Calculated properties

We ran PBEsol on r2SCAN geometries on substitutional Nb on the Sc site (Nb_Sc) in Al3Sc (Pm-3m, No. 221) (Δμ_i ≤ 0 and vacancy E_f ≥ 0 as the only bounds on the rich limits, no limits from other compounds) (remark: not checked against measurements) and found that its solution energy of Nb under Al-rich conditions, relative to bulk Nb is -1.16 eV and its solution energy of Nb under Sc-rich conditions, relative to bulk Nb is 0.73 eV.
We ran rev-vdW-DF2//r2SCAN+rVV10 on SiCl4 adsorbed on methylated amorphous SiO2 (a model of SiOCH), with 2.8 Si-CH3 and 1.4 OH per nm² (1.45 nm² cell) (remark: not checked against measurements; one patch of a glass that a learned potential made; the slab may have a lower form) and found that its molecular ΔE_ads (negative for binding) is -0.43 eV.
We ran r2SCAN+rVV10 on polar orthorhombic (Pca21) ZrO2 with Ni on 9.38% of the cation sites and compensating vacancies on 4.69% of the O sites (stress-free, one quasi-random Zr29Ni3O61 cell, single domain, axis 1 the long one and 3 along the polarization as counted from fluorite) (remark: not checked against measurements) and found that its e33 piezoelectric coefficient is -0.67 C/m², its e31 piezoelectric coefficient is 0.39 C/m², its e32 piezoelectric coefficient is -1.39 C/m², its e15 piezoelectric coefficient is 0.22 C/m² and its e24 piezoelectric coefficient is 0.89 C/m².
When gaseous InMe2(tBu) (name: (tert-butyl)dimethylindium) is calculated with binary-encounter-Bethe (BEB) theory on Hartree-Fock orbitals with an ωB97M-V threshold (remark: not checked against measurements), the total electron impact ionisation cross-section at 70 eV is 21.1 Å², the total electron impact ionisation cross-section at 100 eV is 20.5 Å², the total electron impact ionisation cross-section at 200 eV is 16.4 Å², the total electron impact ionisation cross-section at 500 eV is 9.69 Å² and the total electron impact ionisation cross-section at 1000 eV is 5.91 Å².
When the (311) surface of CoSi2 (Fm-3m, No. 225) (outer planes as cut: Co/Si/Si/Co at depths of 0.0/0.4/1.2/1.6 Å) is calculated with RPBE//rev-vdW-DF2 (remark: not checked against measurements), the work function is 3.96 eV. Experimentally, CoSi2 (Fm-3m) has a work function of 4.77 eV (photoemission in ultrahigh vacuum).
We ran DD-r2SCAN on substitutional Ta on the Hf site (Ta_Hf) in HfO2 (Pca21, No. 29) (total magnetization (μB): 1 for q = -4, 0 for q = -5) (remark: an unsure charge correction) and found that its offset ΔQ of the potential energy curve minima for charge states -4 and -5 is 2.58 amu^½ Å and its largest atom displacement on changing charge state, -4/-5 is 0.13 angstrom.
When a shorted metal-ferroelectric-metal structure of Pca2_1 Hf0.5Zr0.5O2(111) with Ru(0001) as top and bottom electrodes (6 cation planes thick, ordered alloy, hcp Ru strained to fit the film, abrupt single-domain model, polarization counted from cubic fluorite, polarized from bottom to top, with one added H atom just under cation plane 2 from the bottom (by its place in the cubic fluorite), one per 45 Å², neutral cell, planes counted from the interface that the polarization points away from) is calculated with r2SCAN+rVV10 (remark: not checked against measurements), the defect-induced Δ(E_band − E_F) in cation plane 1 is -0.14 eV, the defect-induced Δ(E_band − E_F) in cation plane 2 is -0.35 eV, the defect-induced Δ(E_band − E_F) in cation plane 3 is -0.24 eV, the defect-induced Δ(E_band − E_F) in cation plane 4 is -0.15 eV, the defect-induced Δ(E_band − E_F) in cation plane 5 is -0.08 eV and the defect-induced Δ(E_band − E_F) in cation plane 6 is -0.01 eV.
When the gas-phase dissociation Hf(iPr)(OMe)3⁺ → Hf(OMe)3⁺ + iPr is calculated with ωB97M-V//ωB97X-D3(BJ) (remark: not checked against measurements), the 0 K dissociation energy is 1.63 eV.